{"compound": "molybdenum(IV) selenide (MoSe₂)", "system": "2D form, -2% biaxial strain in its plane", "method": "HSE06@PBE", "calculated Eg (direct) [eV]": 2.157}
{"compound": "Zr₄WC₅ (zirconium tungsten carbide)", "space_group": "No. 166", "system": "+3% uniaxial strain along [0001]", "method": "DFT (PBEsol)", "mean transverse normal strain [%]": -0.720}
{"compound": "silicon(IV) oxide (SiO₂)", "space_group": "No. 46", "system": "-3.6% biaxial strain in the (001) plane, other dimensions held", "method": "PET-MAD-S 1.6+D3(BJ) (machine-learned potential)", "energy relative to the unstrained structure [meV/atom]": 15.80, "mean in-plane stress (negative in compression) [GPa]": -3.813}
{"compound": "cubic lead(II) zirconate", "method": "DFT (PBE)", "remark": "without LO-TO splitting", "highest optical phonon frequency at Γ [cm-1]": 513}
{"compound": "NaCuCl₂ (sodium copper chloride)", "space_group": "No. 156", "method": "DFT (LDA)", "remark": "doubtful", "mh* (harmonic average over directions) [m_0]": 1.135}
{"compound": "NiAs-type magnesium telluride", "system": "at 3 GPa", "method": "DFT (LDA)", "volume per atom [Å3/atom]": 25, "experiment": "MgTe (P63mc) at ambient pressure: volume = 32.42 Å³/atom (diffraction)"}
{"compound": "Sr₂HfTaO₆ (strontium hafnium tantalum oxide)", "space_group": "No. 124", "method": "DFT (PBEsol)", "density of states within about 0.4 eV of the Fermi energy [states/eV per atom]": 0.223}
{"compound": "AlN", "space_group": "F-43m", "system": "-1% uniaxial strain along [001]", "method": "RPBE", "energy relative to the unstrained structure [meV/atom]": 0.588, "σ (uniaxial, tension positive) [GPa]": -1.754}